With PET-OMat-S (machine-learned potential), we obtain for YScRuAg [#99] a compression modulus of 84 GPa. With SevenNet-0 (machine-learned potential), we obtain for Y3NiIn3Sn2 [#189] a compression modulus of 57 GPa. Calculations on Cu2InAlS4 [#121] with GGA-PBEsol yield a compression modulus of 84 GPa. Calculations on spinel CdAl2O4 with HSE06 yield a compression modulus of 196 GPa. With HSE06, we obtain for Ta3WCu4Al4 [Cm] a compression modulus of 185 GPa. With LDA, we obtain for Cr4Ru8BeSn3 [Pm-3m] (remark: not the ground state) a compression modulus of 258 GPa. Calculations on Mn2Sn3O8 [C2/m] with MACE-MPA-0 (machine-learned potential) yield a compression modulus of 113 GPa. Calculations on FrAgSnCl4F2 [C2] with r²SCAN yield a compression modulus of 12 GPa. With GGA-PBEsol, we obtain for SrMgLaIn [#216] a compression modulus of 36 GPa. With r²SCAN+rVV10, we obtain for Ge4TeSe3 [#221] a compression modulus of 62 GPa. Experiment gives Ge4TeSe3 (alloy, P63mc) a bulk modulus of 20 GPa (synchrotron powder XRD in a diamond anvil cell). With SevenNet-l3i5 (machine-learned potential), we obtain for Ru2IrCo [#187] a compression modulus of 253 GPa. With GGA-PBEsol, we obtain for Ga2GeBi [#122] a compression modulus of 49 GPa. With GGA-PBEsol, we obtain for BaMgAuGa2 [#44] a compression modulus of 56 GPa. Calculations on Mg3CdS4 [#215] with HSE06 yield a compression modulus of 59 GPa. With GGA-PBEsol, we obtain for YFeIrSi2 [#119] a compression modulus of 172 GPa. With PET-OMat-S (machine-learned potential), we obtain for Y3ScSb3Te [#38] a compression modulus of 59 GPa. Calculations on Cd4SeTeS2 [#38] with GGA-PBEsol yield a compression modulus of 53 GPa. With GGA-PBEsol, we obtain for La3PdGa3Ge2 [#189] a compression modulus of 78 GPa. Calculations on TiSn4Se10 [#164] with rVV10 yield a compression modulus of 35 GPa. With r²SCAN, we obtain for CdBiO3 [#146] a compression modulus of 117 GPa. Calculations on Sc3RuGa2Al2Zn [#38] with r²SCAN yield a compression modulus of 102 GPa. Calculations on CsRbRuCl4Br2 [#119] with GGA-PBEsol yield a compression modulus of 13 GPa. Calculations on Ba2IrO3 [Immm] with GGA-PBEsol yield a compression modulus of 112 GPa. Calculations on WC-type NbN [#187] with SevenNet-0 (machine-learned potential) yield a compression modulus of 316 GPa. Experiment gives NbN (hexagonal epsilon-NbN, P63/mmc) a bulk modulus of 373.3 GPa (ceramic, 300 K, ultrasonic interferometry). Calculations on Zn4Te3Se [#107] with rVV10 yield a compression modulus of 24 GPa. With PET-OMAD-S (machine-learned potential), we obtain for La2YP2 [#127] a compression modulus of 72 GPa. Calculations on Ga2GeSe [#122] with r²SCAN yield a compression modulus of 60 GPa. Calculations on FeCo4Pt5 [#47] with MACE-MPA-0 (machine-learned potential) yield a compression modulus of 229 GPa. Calculations on In4AlAsSb4 [#44] with SevenNet-0+D3(BJ) (machine-learned potential) yield a compression modulus of 45 GPa. Calculations on Pu4As3P [#221] with SevenNet-0 (machine-learned potential) yield a compression modulus of 74 GPa. With HSE06, we obtain for YScIr6B [#216] a compression modulus of 262 GPa. Calculations on Mg2Al3GaO8 [#166] with GGA-PBEsol yield a compression modulus of 188 GPa.